ordered Y2Se0.5Te2.5 [C2/m], under biaxial strain of -1.2% in the (010) plane | HSE06 hybrid DFT | volume: 33.3 Å³ per atom
Sr2SnO2S2 [C2/m] | HSE06+BSE | binding energy of the lowest direct exciton: 0.717 eV | refractive index at 589 nm with excitons: 2.400
Nb4Si3 [I4/mmm] | rMS-RPBEl (remark: doubtful: it includes the strain energy of another functional's geometry) | formation energy: -0.38 eV per atom
hexagonal Sb2Te [P-3m1], -3% [11-20] uniaxial strain | HSE06+D3(BJ) | volume: 29.3 Å³ per atom
NbRh8 [I4/mmm] | OFR2 | density of states within about 0.2 eV of the Fermi level: 1.106 states/eV per atom
B1 TaC | WC | density of states within about 0.2 eV of the Fermi level: 0.313 states/eV per atom | mean Fermi velocity: 9.496 10⁵ m/s | shear modulus (Hill average): 230.1 GPa | Young's modulus (Hill average): 564.6 GPa | elastic constant C11: 773.4 GPa | elastic constant C12: 130.0 GPa [observed: shear modulus = 216 GPa (room-temperature experiment of Brown et al. 1966), Young's modulus = 560 GPa, C11 = 550 GPa (B1, single crystal, neutron data), C12 = 150 GPa (B1, single crystal, neutron data)]
CsAlTe2 [Ama2] | PET-OMAD-S (machine-learned potential) | volume: 43.9 Å³ per atom
ordered Cd0.2Hg0.8Te [I-4] | PET-OMAD-S (machine-learned potential) | shear modulus (Hill average): 9.72 GPa | Young's modulus (Hill average): 26.88 GPa | elastic constant C11: 48.21 GPa | elastic constant C12: 30.91 GPa | elastic constant C13: 35.00 GPa | elastic constant C33: 44.39 GPa [observed: Cd0.2Hg0.8Te (alloy, F-43m): Young's modulus = 48.1 GPa (single crystal, (111) face, Bridgman-grown)]